Task: estimate the GW (G0W0@PBE) result for AlF$_3$ (Pm$\bar{3}$m).
Answer: calculated VBM–CBM gap 12.4 eV
In the lab, AlF3 (R-3c) shows a band gap of 11.0 eV (approximate value).

Q: What does PBE give for AuMn$_2$Ge (P4/mmm)?
A: The calculated VBM–CBM gap is 0.0 eV.

Q: What does HSE06@PBE give for Ruddlesden-Popper Sr2HfO4 (I4/mmm) (+0.8% biaxial strain in the (100) plane)?
A: The calculated VBM–CBM gap is 5.3 eV.

Q: What does MS2 give for Si3Ge5 (Cm) (+1% biaxial strain in the (001) plane)?
A: The calculated VBM–CBM gap is 0.5 eV.

Task: estimate the r2SCAN result for Al$_5$ZrC$_6$ (C2/m) (+3% shear strain between [010] and [001]).
Answer: calculated VBM–CBM gap 0.0 eV

Task: estimate the PBE result for TaLaSr$_2$N$_4$ (C2/m).
Answer: calculated VBM–CBM gap 0.2 eV

Task: estimate the PBE0 result for pre-perovskite TiPbO$_3$ (I4/m).
Answer: calculated VBM–CBM gap 4.4 eV

Q: What does PBEsol+SOC give for a free-standing 2D crystal of GeSe (+3% biaxial strain in its plane)?
A: The calculated VBM–CBM gap is 1.1 eV.

Q: What does PW91 give for TlMgGe (P6$_3$mc)?
A: The calculated VBM–CBM gap is 0.0 eV.

Task: estimate the HSE06 result for SnZnLi$_2$Se$_4$ (I$\bar{4}$) (-1% biaxial strain in the (001) plane).
Answer: calculated VBM–CBM gap 2.4 eV
In experiments on unstrained SnZnLi2Se4 (Pc), the band gap is 2.0 eV (powder, diffuse reflectance).

Q: What does PBEsol give for ordered Si$_{0.5}$Ge$_{0.5}$ (Imm2)?
A: The calculated VBM–CBM gap is 0.4 eV.
As measured, Si0.5Ge0.5 (alloy, amorphous) has an optical gap of 1.45 eV (film, hydrogenated a-Si,Ge:H, about 50 at.% Ge, glow discharge, Tauc plot).

Q: What does RPBE give for a free-standing 2D crystal of GaNaI$_4$ (on the lattice of NaAlI4)?
A: The calculated VBM–CBM gap is 1.1 eV.

Q: What does PBEsol give for Zr$_2$LaKO$_6$ (P4/mmm)?
A: The calculated VBM–CBM gap is 3.0 eV.

Q: What does PBEsol give for CuO (P42/mmc) (+1.5% uniaxial strain along [001])?
A: The calculated VBM–CBM gap is 0.0 eV.

Task: estimate the HSEsol result for ZnCd$_3$S$_3$Se (R3m).
Answer: calculated VBM–CBM gap 2.1 eV

Q: What does PBE give for Cr$_2$ZnO$_4$ (I4$_1$/amd)?
A: The calculated VBM–CBM gap is 1.4 eV.

Task: estimate the PBE0@PBE result for PbZnI4 (P3m1).
Answer: calculated VBM–CBM gap 2.7 eV

Q: What does PBEsol give for Nb2WHfO8 (No. 12)?
A: The calculated VBM–CBM gap is 0.0 eV.

Q: What does B3LYP give for ZnCd$_3$Te$_2$Se$_2$ (Cmm2)?
A: The calculated VBM–CBM gap is 1.9 eV.

Task: estimate the HSEsol result for TiSiC$_2$ (P6$_3$mc) (at 4 GPa).
Answer: calculated VBM–CBM gap 1.6 eV

Task: estimate the PBE result for AlYO$_3$ (I4/mcm).
Answer: calculated VBM–CBM gap 3.7 eV

Task: estimate the HSE06 result for a free-standing 2D crystal of PtSnZr$_2$Se$_8$.
Answer: calculated VBM–CBM gap 0.9 eV

Task: estimate the PBEsol result for rhombohedral Sb (R-3m) (+1.5% uniaxial strain along [0001]).
Answer: calculated VBM–CBM gap 0.0 eV
Experimentally, unstrained Sb (amorphous) has a band gap of 0.1 eV.

Task: estimate the WC result for HgPb$_5$Se$_5$Te (P3m1).
Answer: calculated VBM–CBM gap 0.0 eV

Task: estimate the HSE06@PBE result for Al$_2$InYN$_4$ (Pmmm) (at 5 GPa).
Answer: calculated VBM–CBM gap 2.3 eV

Task: estimate the PW91 result for a free-standing 2D crystal of ordered WS$_{1.5}$Se$_{0.5}$ (+2% biaxial strain in its plane).
Answer: calculated VBM–CBM gap 1.3 eV

Task: estimate the revPBE result for OsMg$_2$H$_6$ (Fm$\bar{3}$m) (+3% biaxial strain in the (111) plane, other dimensions held).
Answer: calculated VBM–CBM gap 3.3 eV

Task: estimate the PBE result for GeSc$_4$Te$_7$ (P$\bar{3}$m1) (-1.6% biaxial strain in the (0001) plane).
Answer: calculated VBM–CBM gap 0.3 eV

Q: What does HSE06@PBE give for PbHfSr$_2$O$_6$ (P4/mmm)?
A: The calculated VBM–CBM gap is 3.1 eV.

Task: estimate the HSE06@PBE result for beta-quartz GeO2 (P6222).
Answer: calculated VBM–CBM gap 4.8 eV
Measurements on GeO2 (rutile, P42/mnm) find a band gap of 4.68 eV (10 K, optical absorption).

Task: estimate the revPBE result for β-WSi$_2$ (-4.5% biaxial strain in the (0001) plane).
Answer: calculated VBM–CBM gap 0.4 eV
Experiment gives WSi2 (hexagonal, P6222) a band gap of 0.4 eV (film, resistivity vs temperature).

Q: What does r2SCAN give for SnGe4Si (Imm2) (+1% biaxial strain in the (001) plane)?
A: The calculated VBM–CBM gap is 0.2 eV.